First-principles data

Ca₂AlF₇ (Pnma) | r²SCAN | volume: 12.8 Å³ per atom [measured: volume 12.84 Å³/atom (diffraction)]
Ag(SO₂)(AsF₆) (P2₁/c) | HSE | calculated least direct gap: 4.33 eV
zinc-blende indium monoarsenide, Hᵢ center | r2SCAN+rVV10, against HSE06's band edges | formation energy of interstitial H⁺ at the valence-band top: 1.21 eV
Cu₁₀Sn₃ (101̄0) surface (P6₃/m) | r²SCAN | surface energy: 1.04 J/m²
orthorhombic silver indium disulfide, Oᵢ center | the study of a defect (r2SCAN, against HSE06's band edges, with one trapped carrier's self-interaction removed) | defect's formation energy in mid-gap, under the growth that favours it: 1.77 eV | interstitial's formation energy in mid-gap, from its element: -0.15 eV
AgZnInSe₃ (Cm), neutral V_Zn center | r²SCAN | change of the net moment by a vacancy: 0.07 μB
Y₃Ir₃Al (021) surface (Cmcm) | r²SCAN | surface energy: 1.40 J/m²
Sm₂V₂O₇ (Fd3̄m) | r2SCAN+U (remark: 4f moments left out) | largest atomic moment: 0.86 μB | magnetisation: 0.18 T | lead of parallel spins over the best other order: 6 meV per magnetic atom
Zn₈ScTi₇F₄₈ (R3̄) | r2SCAN0 (remark: the magnetic order is undecided) | net moment: 0.02 μB per atom
Sc₇NbV₈O₃₂ (C2) | r²SCAN | bulk modulus: 155 GPa
Cd₃₁CoO₁₆Te₁₆ (C2) | r²SCAN (remark: the magnetic order is undecided) | largest atomic moment: 2.31 μB | magnetisation: 0.02 T | lead of parallel spins over the best other order: -1 meV per magnetic atom
PdO2 (P42/mnm) | r²SCAN | volume: 10.7 Å³ per atom
La₈Ge₃SbTe₄ (R3̄m) | r2SCAN+rVV10 | energy of formation: -1.56 eV per atom
Cu4Sn7S16 (R-3m) | r2SCAN+rVV10 | density: 4.67 g/cm³ | energy above competing phases: 5 meV/atom | cohesive energy: 3.82 eV/atom [measured: density 4.697 g/cm³ (trigonal, single crystal, calculated from X-ray cell)]
Sc₁₅PdGe₃₂ (Cm) | r²SCAN | net moment: 0.00 μB per atom
YCu5 (F-43m) | r²SCAN | volume: 14.2 Å³ per atom [measured: YCu5 (P6/mmm): volume 14.76 Å³/atom (diffraction)]